Computed values

| Crystal | Symmetry | Case | Functional | Remark | Result | experiment |
|---|---|---|---|---|---|---|
| Sb2 Se3 | Pnma | - | DFT (LDA) | doubtful | effective mass of electrons 0.48 mₑ | electron mass = 2.2 m_e |
| LaNiSnH2 | P63/mmc | (11-20) surface, 4.4 Å film | MACE-MPA-0 (machine-learned potential) | - | surface energy 0.95 J/m2 | - |
| Cu1 O1 | P63mc | - | MACE-MPA-0 (machine-learned potential) | doubtful: it relaxed to a cell whose proportions differ from the given one's by over 8% | cell volume per atom 11.5 Å3/atom | Cu1 O1 (C2/c): volume = 10.13 Å³/atom (diffraction) |
| NiSi2 | P-3m1 | - | DFT-PBEsol | - | cell parameter a 2.852 angstrom; unit cell dimension c 5.283 angstrom; crystal density 5.124 g/cm³; mean NN distance 2.343 angstrom; shortest interatomic contact 2.343 angstrom | NiSi2 (cubic, Fm-3m): density = 4.83 g/cm³ (298 K) |
| Co3 Cu1 Ni1 | Imm2 | (010) facet, 7.1 Å film | DFT-PBE | - | N(E) within ~0.2 eV of EF 1.158 states/eV per atom; DOS spin polarization near EF -72.59 %; largest local magnetic moment (spin contribution) 1.862 μ_B | - |
| pyrite-type PtP2 | Pa-3 | - | DFT-HSE06 | - | calculated band gap 1.81 eV | - |
| PtNiGeSi | P21/m | (010) surface, 7.2 Å film | DFT-PBEsol | doubtful: it includes the strain energy of another functional's geometry | surface energy 1.65 J/m2 | - |
| CsCl-type RbCl | - | (110) facet, 16.5 Å film | LAK | - | calculated Eg (direct) 5.169 eV | bulk RbCl (NaCl type, Fm-3m): band gap = 8.2 eV |
| Ru1 Se1 Te1 | Pmn21 | neutral Se_i center, 24-atom cell | DFT-PBE | - | largest host-atom relaxation distance 1.231 angstrom | - |
| Ag2 Bi2 S3 Se1 | R-3m | - | PET-OMat-S (machine-learned potential) | - | cell volume per atom 23.3 Å3/atom | - |
| Nb1 Pd1 S6 Ta1 | - | neutral V_S center (site 5 of 6) in a sheet, 27-atom cell | DFT-PBE | - | N(E) within ~0.4 eV of EF 0.264 states/eV per atom | - |
| Al2 Ga1 In1 N6 Y2 | P1 | - | SevenNet-0 (machine-learned potential) | - | heat of formation -1.02 eV per atom | - |
| Mn1 Sb4 | C2/m | (110) facet, 3.9 Å film | RPBE | doubtful: it includes the strain energy of another functional's geometry | surface energy 0.44 J/m2 | - |
| Ag1 Mg2 | I4/mmm | (001) facet, 5.0 Å film | WC | doubtful: it includes the strain energy of another functional's geometry | surface energy 0.76 J/m2 | - |
| In7SnSb6As2 | Fmm2 | close pair | DFT-PBE | - | shortest Sn–Sn distance 4.635 angstrom | - |
| Hf1 Ni2 Si2 | I4/mmm | (100) facet, 5.6 Å film | DFT-PBE | - | N(E) within ~0.2 eV of EF 0.744 states/eV per atom | - |
| BaPt2S3 | P41212 | Y substituting for Ba, 1 in 4 | PW91 | - | calculated widest band gap in the vicinity of the Fermi level 0.995 eV; calculated highest occupied to lowest unoccupied eigenvalue gap 0.000 eV | - |
| Fe4 Ni1 | Fmmm | - | PET-OMat-S (machine-learned potential) | - | Voigt–Reuss–Hill shear modulus 58.86 GPa; aggregate Young's modulus Y (VRH) 156.2 GPa | - |
| wurtzite GaN | P63mc | (10-10) surface, 8.4 Å film | DFT-PBE | - | mean NN distance 1.892 angstrom; film thickness t from the outermost nuclear positions 6.466 angstrom; shortest interatomic contact 1.828 angstrom | - |
| ordered Sc0.5In0.5N | R-3m | neutral Sc_In center, 32-atom cell | DFT (LDA) | - | calculated widest band gap in the vicinity of the Fermi level 0.950 eV; calculated highest occupied to lowest unoccupied eigenvalue gap 0.950 eV | - |
| ordered Ga0.5Al0.5P | - | thin (11-20)-oriented layer, about 8 Å thick ({110} on the underlying cubic axes), with Sb for the outermost P | DFT-PBEsol | - | mean NN distance 2.390 angstrom; vertical distance between the top and bottom atoms 7.100 angstrom; distance from a substituent to the closest unsubstituted atom of the slab 2.555 angstrom | - |
| ordered Hf0.5Zr0.5 | P-6m2 | (11-20) facet, 6.4 Å film | DFT-PBE | - | mean NN distance 3.017 angstrom; film thickness t from the outermost nuclear positions 4.520 angstrom; shortest interatomic contact 3.015 angstrom | - |
| TiGeSi | Fdd2 | (100) surface, 6.2 Å film | DFT (LDA) | - | calculated band gap 0.00 eV | - |
| Hf3 S1 Se5 | P3m1 | Ti_Hf center (site 1 of 3), 1 in 12 | HSEsol | - | calculated widest band gap in the vicinity of the Fermi level 0.744 eV; calculated highest occupied to lowest unoccupied eigenvalue gap 0.744 eV | - |